Simulation summary

Q: What does mBJ give for orthorhombic LuSbO4 [Cmmm]?
A: The theoretical band gap is 2.91 eV.

Q: What does r²SCAN+rVV10 give for TiIrRhSn [I-4m2]?
A: The theoretical band gap is 0.00 eV.

Task: estimate the hybrid DFT (HSE06) result for Zr4S3Se2Te3 [P3m1] (on the lattice of Mo4S3Se2Te3).
Answer: theoretical band gap 0.00 eV

Q: What does DFT (r2SCAN) give for CaCoMnGe2 [I-4m2] (+1.5% biaxial strain in the (001) plane, other dimensions held)?
A: The theoretical band gap is 0.00 eV.

Q: What does HISS+SOC give for C40 tantalum disilicide?
A: The theoretical band gap is 0.00 eV.
Measurements on it find a band gap of 0 eV (a metal, no gap).

Task: estimate the BEEF-vdW result for tetragonal elemental rubidium [I4/mmm].
Answer: theoretical band gap 0.00 eV
Measurements on Rb (Im-3m) find a band gap of 0 eV (a metal, no gap).

Q: What does WC give for hexagonal AlNiZnHf [P6_3mc]?
A: The theoretical band gap is 0.00 eV.

Task: estimate the HSE06+D3 result for trigonal elemental sulfur [P3_221] (strained +2.4% in shear between [1-100] and [11-20]).
Answer: theoretical band gap 3.45 eV
When unstrained S (orthorhombic, Fddd) is measured, the band gap is 2.6 eV.

Task: estimate the DFT (LDA) result for tetragonal ZnAuCuGeSe4 [I-4].
Answer: theoretical band gap 0.00 eV

Q: What does hybrid DFT (HSE06) give for cubic GaIrTiSr [F-43m]?
A: The theoretical band gap is 0.99 eV.

Task: estimate the HSE06+D3(BJ) result for trigonal Hf3S4Te2 [P3m1].
Answer: theoretical band gap 0.00 eV

Q: What does SCAN give for orthorhombic Pb3ZnS2Se2 [Pmm2]?
A: The theoretical band gap is 0.42 eV.

Task: estimate the SG4 result for rhombohedral In4BAs3Sb2 [R3m].
Answer: theoretical band gap 0.00 eV

Task: estimate the PBEsol+D3 result for tetragonal GaAuTe2 [I-42d].
Answer: theoretical band gap 0.00 eV

Task: estimate the r²SCAN-L result for tetragonal Zn4Ag3Cu [P4/mmm].
Answer: theoretical band gap 0.00 eV

Q: What does evGW0@PBEsol give for NaAu3TiS4 [P-43m]?
A: The theoretical band gap is 0.83 eV.

Q: What does hybrid DFT (HSE06) give for cubic Hf3SiO8 [P-43m]?
A: The theoretical band gap is 6.03 eV.

Task: estimate the DD-RSH-CAM result for monoclinic ordered CuBS1.5Se0.5 [C2] (biaxial ε∥ = -2%, (001) plane).
Answer: theoretical band gap 2.82 eV

Q: What does HISS give for tetragonal LuLaCa2 [P4mm]?
A: The theoretical band gap is 0.00 eV.

Q: What does hybrid DFT (HSE06) give for monoclinic YSeO3F [P2_1/m] (+1.5% strain along [100], no Poisson relaxation)?
A: The theoretical band gap is 5.57 eV.

Q: What does mTASK give for HP3-silicon(IV) sulfide?
A: The theoretical band gap is 4.74 eV.

Q: What does DFT (r2SCAN) give for rhombohedral ordered Mg0.8Zn0.2Se [R3m] (+1.5% uniaxial strain parallel to [1-100])?
A: The theoretical band gap is 2.47 eV.

Task: estimate the hybrid DFT (HSE06) result for orthorhombic monocalcium silicate [Cmcm].
Answer: theoretical band gap 5.48 eV

Q: What does DFT (r2SCAN) give for trigonal WV2TiN4 [P3m1]?
A: The theoretical band gap is 0.00 eV.

Q: What does hybrid DFT (HSE06) give for CaIrO3-type magnesium metagermanate?
A: The theoretical band gap is 4.71 eV.
In the lab, MgGeO3 (Pbca) shows an optical gap of 5.68 eV (polycrystal, 295 K, diffuse reflectance).

Task: estimate the hybrid DFT (HSE06) result for tetragonal Co2CaSi2 [I4/mmm] (+2% uniaxial strain parallel to [110]).
Answer: theoretical band gap 0.00 eV

Q: What does HSEsol give for KAuTe [F-43m]?
A: The theoretical band gap is 0.00 eV.

Task: estimate the hybrid DFT (HSE06) result for tetragonal Ga4NSbPAs [I-4].
Answer: theoretical band gap 0.68 eV

Q: What does rSCAN give for cubic GaZnIr2 [Fm-3m]?
A: The theoretical band gap is 0.00 eV.

Q: What does DFT (PBEsol) give for tetragonal HfNiN2 [I4_1/amd] (remark: not the ground state; doubtful)?
A: The theoretical band gap is 0.00 eV.

Q: What does hybrid DFT (HSE06) give for RuCuGa [P4/nmm]?
A: The theoretical band gap is 0.00 eV.

Task: estimate the optPBE-vdW result for orthorhombic VNO2F6 [Cmmm] (pressure: 3 GPa).
Answer: theoretical band gap 2.98 eV